Calculated properties

Co₃Pu (space group R3̄m, no. 166) (+1% biaxial strain in the (0001) plane) was studied in PBEsol (remark: doubtful), where its net magnetic moment equals 0.41 μB/atom. Within PBEsol, Fe₉PdPt₂ (space group P4/mmm, no. 123) (-0.5% uniaxial strain along [001]) is found to have a net magnetic moment of 2.07 μB/atom. Within PBEsol, PtCo₈Nb₃ (space group P3m1, no. 156) (at 12 GPa) is found to have a net magnetic moment of 0.11 μB/atom. Within PBE0, AgMnO2 (space group P-1) is found to have a net magnetic moment of 0.00 μB/atom. MnAg3 (space group I4/mmm) was studied in PBEsol+SOC (remark: not the ground state), where its net magnetic moment equals 1.07 μB/atom. Within HISS, Ni₃PdIr₃Fe₇ (space group P4mm, no. 99) (remark: doubtful: the run may have ended in a false, metastable or unconverged electronic or spin state) is found to have a net magnetic moment of 1.98 μB/atom. Pt4PdNi5 (space group P4/mmm) was studied in r2SCAN, where its net magnetic moment equals 0.64 μB/atom. CuMn₂Ge (space group P4/mmm, no. 123) (spins up-up-down-down) was studied in SCAN+rVV10, where its net magnetic moment equals 0.00 μB/atom. ordered La₃MnIn₀.₅Ga₀.₅S₇ (space group P3, no. 143) (spins alternating (0001) planes) was studied in r2SCAN, where its net magnetic moment equals 0.00 μB/atom. Within vdW-DF-cx, SnCoCl₆ (space group R3̄, no. 148) is found to have a net magnetic moment of 0.38 μB/atom. Gd₃Al₅O₁₂ garnet (on the lattice of Gd3Ga5O12) was studied in HSE12s, where its net magnetic moment equals 1.05 μB/atom. Measurements on Pt3V (I4/mmm) find a saturation moment per atom of 0.025 μB (4.2 K, high-field magnetization to 150 kOe). D022 Pt₃V (space group I4/mmm, no. 139) was studied in PBEsol+SOC, where its net magnetic moment equals 0.14 μB/atom. Within mBEEF, SnReS₂Se₂ (space group P3̄m1, no. 164) is found to have a net magnetic moment of 0.28 μB/atom. Co2Pt4AuPd (space group P4mm) was studied in r2SCAN, where its net magnetic moment equals 0.70 μB/atom. Within PBEsol, CrSc₃N₄ (space group P2/c, no. 13) (on the lattice of Sc3MoN4) is found to have a net magnetic moment of 0.34 μB/atom. Within r2SCAN, Ni₉PdCo₂ (space group P4/mmm, no. 123) is found to have a net magnetic moment of 0.89 μB/atom. Within LDA+SOC, Mn₂YbGe₂ (space group I4/mmm, no. 139) (-0.8% biaxial strain in the (001) plane) (remark: not the ground state; 4f moments left out) is found to have a net magnetic moment of 0.90 μB/atom. Ba2MnZn2As2O2 (space group I4/mmm) (spins alternating (101) planes) was studied in r2SCAN, where its net magnetic moment equals 0.00 μB/atom. When Mn5Ge2 (κ, low-temperature phase) is measured, the saturation moment per atom is 0.14 μB (100 K, N-type ferrimagnet, compensation point 395 K). Within r2SCAN, Mn₅Ge₂ (space group C2/c, no. 15) is found to have a net magnetic moment of 2.53 μB/atom. Within vdW-DF-cx, Zn₄Co₅Ta (space group P4/mmm, no. 123) (on the lattice of TaPd5Zn4) is found to have a net magnetic moment of 0.37 μB/atom. Ni₉Co₂Mn (space group P4/mmm, no. 123) (at 4 GPa) was studied in PBEsol, where its net magnetic moment equals 1.01 μB/atom. RuNdBa₂O₆ (space group Fm3̄m, no. 225) was studied in PBEsol+SOC (remark: doubtful: the run may have ended in a false, metastable or unconverged electronic or spin state), where its net magnetic moment equals 0.12 μB/atom. Within PBEsol, In₃Ir₄Fe (space group P4/mmm, no. 123) (+1.2% biaxial strain in the (001) plane) is found to have a net magnetic moment of 0.53 μB/atom. Within MS-B86bl, GaFe₂Si (space group P4/mmm, no. 123) is found to have a net magnetic moment of 0.00 μB/atom.